DFT results

body-centered cubic niobium
functional: optB88-vdW
isotropic shear modulus: 19.7 GPa
aggregate Young's modulus: 56.8 GPa
experimental value: shear modulus 39 GPa (bcc), Young's modulus 108 GPa (A2)

MgCu2 (Fd-3m, cubic)
functional: r2SCAN+D4
isotropic shear modulus: 42.6 GPa
aggregate Young's modulus: 113 GPa
orientation-averaged Poisson's ratio: 0.325
elastic stiffness coefficient c11: 152 GPa
elastic stiffness coefficient c12: 85.3 GPa
elastic stiffness coefficient c13: 85.3 GPa
experimental value: shear modulus 36 GPa (Voigt average from measured stiffnesses), C11 123 GPa, C12 71.7 GPa

rock-salt lithium iodide
functional: LAK
isotropic shear modulus: 11.6 GPa
aggregate Young's modulus: 29.2 GPa
orientation-averaged Poisson's ratio: 0.259
elastic stiffness coefficient c11: 30.6 GPa
elastic stiffness coefficient c12: 15.0 GPa
elastic stiffness coefficient c13: 15.0 GPa
experimental value: shear modulus 10.89 GPa (rock salt, single crystal, 295 K, Hill average of single-crystal constants, ultrasonic pulse), Young's modulus 27.45 GPa (NaCl structure, polycrystal, 298 K, Voigt-Reuss-Hill average of single-crystal constants, from single-crystal elastic constants), Poisson's ratio 0.261 (rock salt, single crystal, 295 K, Hill average of single-crystal constants, ultrasonic pulse), C11 28.5 GPa (300 K), C12 14 GPa (rock salt, single crystal)

bcc rubidium
functional: HSE06+D3
isotropic shear modulus: 1.13 GPa
aggregate Young's modulus: 3.04 GPa
orientation-averaged Poisson's ratio: 0.344
elastic stiffness coefficient c11: 3.7 GPa
elastic stiffness coefficient c12: 3.0 GPa
elastic stiffness coefficient c13: 3.0 GPa
experimental value: shear modulus 0.91 GPa (bcc), Young's modulus 2.35 GPa (bcc, 300 K, annealed), Poisson's ratio 0.352 (Voigt-Reuss-Hill average of measured elastic constants), C11 2.96 GPa (cubic, single crystal, 170 K), C12 2.5 GPa (bcc, 298 K)

α-germanium telluride (R3m, rhombohedral)
functional: optB86b-vdW
isotropic shear modulus: 27.9 GPa
aggregate Young's modulus: 67.1 GPa
orientation-averaged Poisson's ratio: 0.201
elastic stiffness coefficient c11: 94.6 GPa
elastic stiffness coefficient c12: 17.6 GPa
elastic stiffness coefficient c13: 22.0 GPa
experimental value: shear modulus 23.4 GPa (ultrasonic pulse-echo time of flight), Young's modulus 50.9 GPa (resonant ultrasound spectroscopy at room temperature), Poisson's ratio 0.25 (rhombohedral, ceramic, 300 K, derived from ultrasonic sound velocities)